DFT results

Task: estimate the DFT-r2SCAN result for ErAuH (space group R-3m).
Answer: V/N 17.2 Å^3/atom

Q: What does r2SCAN+U give for hexagonal barium cobaltite?
A: The V/N is 13.2 Å^3/atom.
In the lab, BaCoO3 (P-6m2) shows a volume of 13.11 Å³/atom (diffraction).